formula	space group	system	method	remark	result	expt.
Ga2Al3N5	R3m	neutral V_Ga (site 1 of 2), cell size N_atoms = 40	DFT-HSE06	doubtful	calculated largest gap near E_F 1.004 eV	Ga2Al3N5 (alloy, P63mc): band gap 5.0 eV (film, 10 K, band-edge photoluminescence peak)
GaAl5P3Sb3	Pmm2	-	LAK	-	electron band mass 0.37 m0	-
Ba2Zn4In3Sn	C222	Co_Zn (site 2 of 3), site fraction 1/12	DFT-HSE06	doubtful	total spin moment per cell 2.003 Bohr magnetons	-
NaLa2TlS4	P2/m	-	DFT-HSE06	-	formation energy per atom -1.83 eV/atom	-
CaPt2AlGe	P4/nmm	-	PET-OMat-S (machine-learned potential)	-	formation energy per atom -0.92 eV/atom	-
Zr4RuRh3	Amm2	-	DFT-HSE06	-	cell volume per atom 17.7 Å^3/atom	-
Rh5Co7	P3m1	Ag_Rh (site 4 of 5), 20% Ag-doped	HISS	-	maximum atom-resolved spin moment 2.315 Bohr magnetons	-
SrMg4 (110)	I4/m	thickness t = 5.1 Å	DFT-HSE06	doubtful: it includes the strain energy of another functional's geometry	γ_surf 0.61 J m-2	-
Ti5MoMn6 (001)	Immm	thickness t = 12.5 Å	PBEsol+DMFT	-	largest screened d-shell local moment in the paramagnetic phase 1.162 Bohr magnetons; largest unscreened (instantaneous) d-shell local moment 2.328 Bohr magnetons; quasi-particle mass in units of the bare band mass 1.682	-
HfFeGe (001)	I4/mmm	thickness t = 6.6 Å	optB86b-vdW	-	magnetic moment per atom 0.57 μB/atom	-
RuPt5Pd4	P4/mmm	-	vdW-DF	doubtful: it includes the strain energy of another functional's geometry	formation energy per atom 0.02 eV/atom	-
TiAl5 (010)	C2/m	thickness t = 12.8 Å	DFT-HSE06	-	WF 3.92 eV	-
MgCd3Po4	I-42m	In_Mg, site fraction 1/4	GAM	doubtful	total spin moment per cell 0.463 Bohr magnetons; maximum atom-resolved spin moment 0.067 Bohr magnetons	-
InGa3Te2Se2	Cm	2D slab, 2L	HSE06+D3	doubtful	E_vac − E_VBM 5.79 eV	-
TiNbVIr	F-43m	-	MACE-MPA-0 (machine-learned potential)	-	G_VRH 58.16 GPa; Hill-averaged Young's modulus 161.6 GPa; elastic stiffness c11 373.9 GPa; elastic stiffness c12 176.8 GPa; elastic stiffness c44 40.26 GPa; VRH Poisson's ratio 0.389	-
VRu2Ga	Fm-3m	(110) surface, 8.4 Å film	DFT-r2SCAN	-	mean distance to the closest neighbouring atom 2.472 Å; slab thickness between the outermost nuclei 6.827 Å; shortest interatomic contact 2.437 Å	-